r2SCAN meta-GGA gives the barium platinum germanide BaPt3Ge2 (No. 12) a Ba-5d N(EF) per eV per Ba atom of 0.30, a Pt-5d N(EF) per eV per Pt atom of 0.34, a Ge-4s N(EF) per eV per Ge atom of 0.040 and a Ge-4p N(EF) per eV per Ge atom of 0.38. r2SCAN meta-GGA gives Fe3Ni6Al (P21/m) a Fe 3d orbital occupancy per atom of 6.6, an occupied Fe 3d band center relative to the Fermi level of -3.21 eV, a Ni 3d orbital occupancy per atom of 8.8, an occupied Ni 3d band center relative to the Fermi level of -2.33 eV, an Al 3p orbital occupancy per atom of 2.6 and an occupied Al 3p band center relative to the Fermi level of -4.40 eV. r2SCAN meta-GGA predicts that ErCr2Si2 (I4/mmm) has a volume of 16.6 Å³ per atom. r2SCAN meta-GGA gives intermetallic CaPt4Au (No. 216) a Ca-site Vzz of 0.00 ×10²¹ V/m². r2SCAN meta-GGA gives the strontium nickel copper silicide SrNiCuSi (No. 164) a second-order elastic constant C11 of 194 GPa, a second-order elastic constant C12 of 64.2 GPa, a second-order elastic constant C13 of 22.2 GPa, a second-order elastic constant C33 of 124 GPa, a second-order elastic constant C44 of 17.9 GPa and a second-order elastic constant C14 of -0.5 GPa. HSE06 hybrid DFT predicts that BaEu6H2Si3B6O26 (No. 183) has a computed direct gap Eg^dir of 3.30 eV. r2SCAN+rVV10 predicts that magnesium telluride (MgTe) (No. 223) has a volume of 41.5 Å³ per atom. In the lab, MgTe (P63mc) shows a volume of 33.00 Å³/atom (diffraction). r2SCAN meta-GGA predicts that intermetallic Ca3PdAg8 (No. 160) has a volume-specific absorption cross-section σ_abs/V of a small sphere in H₂O (400–700 nm) of 44 μm²/μm³ and a volume-specific absorption cross-section σ_abs/V of a small sphere in H₂O (700–1350 nm) of 3.1 μm²/μm³. r2SCAN+U predicts that the copper cadmium zinc fluoride CuCdZnF6 (No. 15) has a Cu-site Vzz of 29.5 ×10²¹ V/m², an EFG asymmetry (Cu) of 0.06, an abs(CQ) for Cu of 157 MHz, a highest nuclear quadrupole resonance frequency of copper of 78.5 MHz, a Cd-site Vzz of 4.73 ×10²¹ V/m² and an EFG asymmetry (Cd) of 0.22. r2SCAN+rVV10 gives Tc2Br3F3 (P2/c) an in-plane effective electron mass m*e,∥ of 32 m₀, a density of states effective mass for electrons of 22 m₀, a 300 K effective density of conduction-band states NC of 2.7e+21 cm⁻³, an energy separation to the next conduction band of the same spin of 0.00 eV, a hole effective mass of 13 m₀ and an in-plane hole effective mass m*h,∥ of 13 m₀. r2SCAN meta-GGA gives intermetallic Ti2Ir2In (No. 127) a ⟨V_Bader⟩(Ti) of 9.5 Å^3, a ⟨V_Bader⟩(Ir) of 22.2 Å^3 and a ⟨V_Bader⟩(In) of 19.4 Å^3. r2SCAN+rVV10 gives NH4PH2S2 (No. 67) a volume of 12.2 Å³ per atom. r2SCAN meta-GGA gives the barium zirconium nitride Ba5Zr2N6 (No. 2) a computed band-gap energy of 1.90 eV. r2SCAN meta-GGA gives intermetallic BaAgAu2Zn (No. 119) a ⟨V_Bader⟩(Ba) of 26.2 Å^3, a ⟨V_Bader⟩(Ag) of 21.2 Å^3, a ⟨V_Bader⟩(Au) of 27.0 Å^3 and a ⟨V_Bader⟩(Zn) of 17.2 Å^3. r2SCAN meta-GGA predicts that intermetallic Sc2Pt3Zn2 (No. 12) has a CIE 1976 lightness of 79, an a* value of -1, a CIELAB b* of 13 and a chroma in the CIE L*a*b* colour space of 13. r2SCAN+rVV10 shifted to the HSE06 gap gives bromine pentafluoride (BrF5) (No. 36) a direct absorption onset at α = 1 μm⁻¹ of 5.40 eV, a computed absorption threshold measured from the band-gap energy of 0.13 eV, a direct absorption onset at α = 10 μm⁻¹ of 5.41 eV, a coefficient of direct absorption for 589 nm light of 0.00 per μm and a limiting efficiency of a 0.5-micrometre-thick solar cell based on the direct absorption spectrum of 0.0 %.